First-principles data

Q: What does PET-MAD-S 1.6 (machine-learned potential) give for simple cubic Bi?
A: The V/N is 34.5 A^3/atom.
Experiment gives Bi (R-3m) a volume of 35.38 Å³/atom (diffraction).

Q: What does mBJ give for SnSi7C8 (Cm) (at 9 GPa)?
A: The computed band gap is 2.32 eV.

Q: What does SevenNet-l3i5 (machine-learned potential) give for Al9PdCoEu (P-6m2, #187)?
A: The C44 is 28.68 GPa, the Voigt-Reuss-Hill Poisson ratio ν_VRH is 0.367, the speed of sound (longitudinal, polycrystalline) is 5.225 km/s, the transverse sound velocity vt of the polycrystalline aggregate is 2.391 km/s and the ΘD (elastic) is 304.8 K.

Task: estimate the GGA-PBE result for InGa3O6 (Cm) (+1.2% biaxial strain in the (100) plane).
Answer: V/N 11.9 A^3/atom

Task: estimate the r²SCAN result for a freestanding sheet of AlCl3 (biaxially strained in plane by +2%).
Answer: EA 2.04 eV

Q: What does PET-MAD-S 1.6 (machine-learned potential) give for a freestanding sheet of SnSe?
A: The frequency of the lowest Γ-point optical mode (negative values denote imaginary frequencies) is 159.1 cm^-1.

Q: What does PBE+U give for Na2Cr3TaO8 (R-3m)?
A: The V/N is 12.2 A^3/atom.

Task: estimate the revPBE+D3 result for wurtzite ZnS (P63mc, #186) (remark: without LO-TO splitting).
Answer: highest optical phonon frequency at Γ 354 cm^-1
Measurements on ZnS (F-43m) find a highest zone-centre phonon of 277.5 cm⁻¹ (16 K, Raman scattering).

Q: What does GGA-PBEsol give for cubic SnSrO3 (Pm-3m, #221) (uniaxial strain ε = -2% along [001])?
A: The direction-averaged optical dielectric constant is 4.441 and the isotropically averaged refractive index n(λ → ∞) is 2.107.

Q: What does GGA-PBEsol give for Fe2YSi2 (I4/mmm, #139)?
A: The D(E) averaged from about 0.2 eV below to about 0.2 eV above EF is 0.889 states/eV per atom, the G_VRH is 87.50 GPa, the modulus of elasticity (Hill average) is 220.8 GPa, the C11 is 265.0 GPa, the C12 is 93.39 GPa and the C13 is 111.4 GPa.

Task: estimate the PET-OMAD-S (machine-learned potential) result for SnMgN2 (R3m, #160).
Answer: frequency of the lowest Γ-point optical mode (negative values denote imaginary frequencies) 122.5 cm^-1

Task: estimate the GGA-PBEsol result for fcc Cu.
Answer: K0 165 GPa
Experiment gives Cu (Fm-3m) a bulk modulus of 133 GPa (fcc).

Task: estimate the GGA-PBE result for ordered Sn0.2Si0.8C (P3m1, #156) ((11-20) in-plane biaxial strain of +1%).
Answer: frequency of the lowest Γ-point optical mode (negative values denote imaginary frequencies) 102.0 cm^-1

Task: estimate the GLLB-SC result for SnCaCl4 (P4/nmm, #129) (under 4 GPa pressure) (remark: doubtful).
Answer: me* 0.81 m_0

Q: What does LDA give for ordered W0.25Mo0.75S0.25Te1.75 (Pm, #6) ([010], [001] shear strain component = +2.25%)?
A: The D(E) averaged from about 0.4 eV below to about 0.4 eV above EF is 0.347 states/eV per atom.

Q: What does GGA-PBEsol give for MgZn3O4 (P3m1) (-3.6% biaxial strain in the (11-20) plane)?
A: The me* is 0.20 m_0.

Q: What does PBE+D3(BJ) give for GaB5N4P2 (Cm, #8)?
A: The mean bond length between the Ga site and its 3 nearest neighbours is 1.839 angstrom.

Q: What does GGA-PBEsol give for GeSi7 (Amm2) (at 1.5 GPa)?
A: The computed minimum direct band gap is 0.489 eV.

Q: What does GGA-PBEsol give for ZnTlGaO4 (R3m) (at 4.5 GPa)?
A: The V/N is 11.9 A^3/atom.

Q: What does LDA give for W3MoSe8 (P-6m2) (-3% biaxial strain in the (0001) plane)?
A: The computed minimum direct band gap is 1.498 eV.

Task: estimate the GFN1-xTB (tight binding) result for ordered AlP0.25As0.75 (Cm, #8).
Answer: V/N 21.5 A^3/atom

Task: estimate the HSE result for PdK2Cl4 (P4/mmm, #123).
Answer: computed minimum direct band gap 3.161 eV
When it is measured, the optical gap is 1.83 eV (single crystal, 8 K, optical absorption).

Task: estimate the r2SCAN+rVV10 result for ordered Sn0.2Ge0.8Se0.2Te0.8 (Cm, #8) ((100) in-plane biaxial strain of -2%).
Answer: computed minimum direct band gap 0.575 eV

Q: What does GGA-PBEsol give for fcc Ir (Fm-3m, #225)?
A: The D_calc is 22.72 g/cm3, the mean nearest-neighbor separation is 2.708 angstrom, the lattice parameter a is 3.830 angstrom and the mean bond length between the Ir site and its 12 nearest neighbours is 2.708 angstrom.
Experimentally, it has a density of 22420 kg/m³ (fcc, 290 K) and a = 3.823 Å (fcc).

Q: What does rigid-ion Morse (force field) give for ZrGeSi2O8 (C2/m, #12)?
A: The V/N is 9.6 A^3/atom.

Task: estimate the GGA-PBEsol result for Cd2AsCl (R3m, #160) ((0001) in-plane biaxial strain of +0.8%).
Answer: frequency of the lowest Γ-point optical mode (negative values denote imaginary frequencies) 27.31 cm^-1

Task: estimate the PET-OMAD-S (machine-learned potential) result for B2 CoAl (Pm-3m) (remark: without LO-TO splitting).
Answer: highest optical phonon frequency at Γ 335 cm^-1

Task: estimate the MACE-MPA-0 (machine-learned potential) result for Ga2ZnGeO6 (P-6m2, #187).
Answer: enthalpy of formation -1.63 eV per atom

Task: estimate the GGA-PBE result for AlGaNP (P3m1, #156).
Answer: enthalpy of formation -0.37 eV per atom

Task: estimate the MACE-MPA-0 (machine-learned potential) result for wurtzite CdO.
Answer: V/N 17.0 A^3/atom
When CdO (Fm-3m) is measured, the volume is 12.94 Å³/atom (diffraction).

Task: estimate the PET-OMat-S (machine-learned potential) result for ZrNbTi2Si4 (Pmm2) (remark: without LO-TO splitting).
Answer: highest optical phonon frequency at Γ 387 cm^-1

Task: estimate the MACE-MPA-0 (machine-learned potential) result for LiMg (Pm-3m, #221) (constrained to the MgAg lattice).
Answer: G_VRH 18.53 GPa, modulus of elasticity (Hill average) 46.43 GPa, C11 41.79 GPa, C12 26.04 GPa and C44 32.47 GPa